{"formula": "cubic Co2Mo", "sg": "Fd-3m", "xc": "r2SCAN+rVV10", "remark": "doubtful", "longitudinal wave velocity of the polycrystalline aggregate [km/s]": 6.029, "S-wave velocity of the polycrystalline material [km/s]": 3.086, "Debye temperature from elastic constants [K]": 446.8}
{"formula": "Re2ZnAl", "sg": "P4/mmm", "xc": "SevenNet-l3i5 (machine-learned potential)", "remark": "without LO-TO splitting", "maximum zone-center phonon frequency (no LO-TO splitting) [cm⁻¹]": 412}
{"formula": "PtCu2", "sg": "C2/m", "case": "+2% biaxial strain in the (001) plane", "xc": "PBE", "volume per atom [Å^3/atom]": 13.6}
{"formula": "cubic PbSc3C", "sg": "Pm-3m", "case": "+1.5% equibiaxial strain in (001)", "xc": "PW91", "volume per atom [Å^3/atom]": 19.5}
{"formula": "BaSr2Ti3O9", "sg": "P-3m1", "xc": "rigid-ion Morse (force field)", "c44 [GPa]": 80.08, "Poisson's ratio νH in the Hill approximation": 0.266, "longitudinal wave velocity of the polycrystalline aggregate [km/s]": 7.332, "S-wave velocity of the polycrystalline material [km/s]": 4.142, "Debye temperature from elastic constants [K]": 593.7}
{"formula": "trigonal WSSe", "sg": "P-3m1", "xc": "PBE+D3(BJ)", "volume per atom [Å^3/atom]": 18.6}
{"formula": "monoclinic Fe3Se4", "sg": "C2/m", "case": "ferromagnetic (010) sheets with alternating magnetization", "xc": "PBE", "DOS within ~0.4 eV of EF [states/eV per atom]": 0.903, "maximum local spin moment [Bohr magnetons]": 0.001, "observed": "Fe3Se4 (monoclinic Cr3S4 type, C2/m): ordered moment = 2.27 μB (powder, for Fe, 4.2 K, neutron diffraction)"}
{"formula": "tetragonal Bi2Mn2Ba", "sg": "I4/mmm", "case": "+3.6% equibiaxial strain in (100)", "xc": "r²SCAN", "maximum local spin moment [Bohr magnetons]": 4.163, "observed": "unstrained Bi2Mn2Ba (ThCr2Si2-type, I4/mmm): ordered moment = 3.83 μB (single crystal, for Mn, 4 K, single-crystal neutron diffraction)"}
{"formula": "rhombohedral ordered Ga0.8Al0.2P", "sg": "R3m", "xc": "PET-MAD-S 1.6 (machine-learned potential)", "volume per atom [Å^3/atom]": 20.3}
{"formula": "tetragonal CoCuNb2", "sg": "P4/mmm", "case": "ε_[110] = -1%, uniaxial", "xc": "PBE", "mean lateral strain ε_lat [%]": 0.474}
{"formula": "MnFe2Co2Ni7", "sg": "Pmmm", "case": "-1% biaxial strain in the (001) plane", "xc": "PBE", "a-axis length [Å]": 3.495, "unit cell dimension b [Å]": 3.555, "unit cell dimension c [Å]": 10.71, "theoretical density [g/cm^3]": 8.674, "mean NN distance [Å]": 2.476, "minimum first-shell distance around Fe [Å]": 2.450}
{"formula": "rhombohedral SnZrGeSi3N8", "sg": "R3m", "case": "ε_[0001] = +2.4%, uniaxial", "xc": "PBE0@PBE", "calculated min. direct gap [eV]": 2.638}